{"compound": "TlAlAs2O6", "space_group": "R3", "method": "r2SCAN+rVV10", "G [GPa]": 19, "elastic modulus [GPa]": 49}
{"compound": "HfTiO4 (hafnium titanate)", "space_group": "I-4m2", "method": "DFT-r2SCAN", "enthalpy of formation [eV per atom]": -3.52, "measured": "HfTiO4 (orthorhombic alpha-PbO2 type, disordered, Pbcn): formation enthalpy = -2034 kJ/mol (powder, 298 K, oxide-melt solution calorimetry with tabulated oxide enthalpies)"}
{"compound": "CaAc2Te2F4", "space_group": "P-3m1", "method": "DFT-HSE06", "calculated band gap [eV]": 3.07}
{"compound": "BaBe(OH)4", "space_group": "I4cm", "method": "r2SCAN+rVV10", "cell volume per atom [Å3/atom]": 9.8}
{"compound": "Li7Zr2Tl3", "space_group": "I4/mmm", "method": "DFT-r2SCAN", "remark": "the magnetic order is undecided", "maximum on-site magnetic moment [μB]": 0.28, "magnetization [T]": 0.00, "Fermi-level spin polarization magnitude [%]": 0.0, "lowest energy among non-FM spin configurations, referenced to FM [meV per magnetic atom]": -4}
{"compound": "CsNaLa2O4", "space_group": "P2/m", "method": "r2SCAN+rVV10", "total magnetic moment per atom [μB/atom]": 0.00}
{"compound": "CsLiI2", "space_group": "P4/nmm", "method": "DFT-HSE06", "total magnetic moment per atom [μB/atom]": 0.00}
{"compound": "MnCrF3", "space_group": "Pm-3m", "method": "r2SCAN+U", "cell volume per atom [Å3/atom]": 14.1}
{"compound": "GaVO4", "space_group": "C2/m", "method": "DFT-r2SCAN", "G [GPa]": 64, "elastic modulus [GPa]": 170}
{"compound": "TiBO3", "space_group": "C2/c", "method": "a test of r2SCAN+U's magnetic order (no splitting calculated)", "HSE06 mean altermagnetic band splitting [eV]": 0.000}
{"compound": "BaMg2Bi2", "space_group": "P-3m1", "method": "DFT-r2SCAN", "calculated density [g cm⁻³]": 5.86, "measured": "density = 5.95 g/cm³ (Al2CaSi2 type, X-ray density)"}
{"compound": "LiLuO2", "space_group": "Pnma", "method": "DFT-PBEsol", "full-QHA α_V/3 at 300 K (PBEsol) [ppm/°C]": 10.1, "PBEsol thermal expansion mode cancellation ratio −α_neg/α_pos at 300 K [%]": 0.0}
{"compound": "LiMgRhCl6", "space_group": "R3", "method": "DFT-r2SCAN", "total magnetic moment per atom [μB/atom]": 0.00}
{"compound": "zinc-blende beryllium telluride", "method": "DFT-HSE06", "calculated minimum direct energy gap [eV]": 4.47, "calculated density [g cm⁻³]": 5.07, "energy relative to the most stable decomposition products [meV/atom]": -500, "measured": "smallest direct gap = 4.1 eV (298 K), density = 5.09 g/cm³ (zincblende, calculated density)"}
{"compound": "Ni2CoGe", "space_group": "I4/mmm", "method": "DFT-r2SCAN", "cell volume per atom [Å3/atom]": 11.3}
{"compound": "UPdSb", "space_group": "P63mc", "method": "r2SCAN+rVV10", "remark": "the magnetic order is undecided", "maximum on-site magnetic moment [μB]": 2.58, "magnetization [T]": 0.00, "Fermi-level spin polarization magnitude [%]": 0.0, "lowest energy among non-FM spin configurations, referenced to FM [meV per magnetic atom]": -1}
{"compound": "CrIrSi", "space_group": "Pnma", "method": "DFT-r2SCAN", "calculated density [g cm⁻³]": 10.72, "energy relative to the most stable decomposition products [meV/atom]": -153, "cohesive energy [eV per atom]": 5.73, "Fermi-level density of states [per eV per atom]": 0.04}
{"compound": "Ru2FeAl", "space_group": "Fm-3m", "method": "r2SCAN+rVV10", "total magnetic moment per atom [μB/atom]": 0.00}
{"compound": "BaMn2P2", "space_group": "I4/mmm", "method": "r2SCAN+rVV10", "maximum on-site magnetic moment [μB]": 3.66, "magnetization [T]": 0.00, "lowest energy among non-FM spin configurations, referenced to FM [meV per magnetic atom]": -504.3, "measured": "ordered moment = 4.2 μB (ThCr2Si2-type tetragonal, powder, for Mn, neutron diffraction)"}
{"compound": "Rh2TeBr4Cl", "space_group": "P-1", "method": "r2SCAN+D4", "cell volume per atom [Å3/atom]": 25.2}
{"compound": "MgIr4Zn3", "space_group": "P4/mmm", "method": "DFT-r2SCAN", "total magnetic moment per atom [μB/atom]": 0.00}
{"compound": "YPt2Al2", "space_group": "P4/nmm", "method": "DFT-PBE", "calculated band gap [eV]": 0.00}
{"compound": "MgMnTe2", "space_group": "P4/nmm", "method": "DFT-r2SCAN", "maximum on-site magnetic moment [μB]": 4.11, "magnetization [T]": 0.00, "lowest energy among non-FM spin configurations, referenced to FM [meV per magnetic atom]": -443}
{"compound": "CsFeGeO4", "space_group": "P321", "method": "r2SCAN+U", "enthalpy of formation [eV per atom]": -1.84}